C6O6N3I3 (C2/c): theory against experiment

Volume. Calculations give 18.93 Å³/atom with r2SCAN+D4. Experiment gives 19.36 Å³/atom (293 K, diffraction).